Computed values

According to optPBE-vdW, PtK2As2 (Cmcm) has a calculated lowest direct band-gap energy E_dir of 0.158 eV.

According to DFT (LDA), beta-tellurium trioxide (at 4 GPa) has a calculated lowest direct band-gap energy E_dir of 1.627 eV.

According to PBE0, magnesium germanium nitride (P3m1) (-3% uniaxial strain along [0001], other dimensions held) has a calculated lowest direct band-gap energy E_dir of 2.275 eV. In the lab, MgGeN2 (Pna21) shows a band gap of 4.28 eV (film, optical transmittance).

At the DFT-HSE06 level, ordered Mg0.4Cd0.6Te (I-4m2) (+0.8% uniaxial strain along [100]) shows a calculated lowest direct band-gap energy E_dir of 2.114 eV. In the lab, Mg0.4Cd0.6Te (alloy, F-43m) shows a band gap of 2.35 eV (film, 5 K).